| Crystal | Symmetry | Case | experiment | Functional | Volume per atom [Å³ per atom] |
|---|---|---|---|---|---|
| Al₃Mn₆ZrAs₃ | P6̄m2 | (0001) plane strained biaxially by +3% | - | PBEsol | 14.4 |
| Zn6S5Se | P3m1 | - | - | PBEsol | 19.7 |
| CuPt-type GaAs₀.₅Sb₀.₅ | - | - | - | PBE | 27.4 |
| HfZrTi2O8 | P2 | - | - | r2SCAN | 12.8 |
| Sn₂CSi₅ | Cmm2 | - | - | MACE-MPA-0 (machine-learned potential) | 20.7 |
| hcp iron | P6₃/mmc | -1.5% [112̄0] uniaxial strain | unstrained Fe (Im-3m): volume = 11.73 Å³/atom (diffraction) | EAM (force field) | 11.7 |
| Ga₃AsSb₂ | I4̄m2 | - | - | PBEsol | 26.5 |
| Zn₂MgO₃ | P3m1 | under 8 GPa pressure | - | PET-MAD-S 1.6 (machine-learned potential) | 11.2 |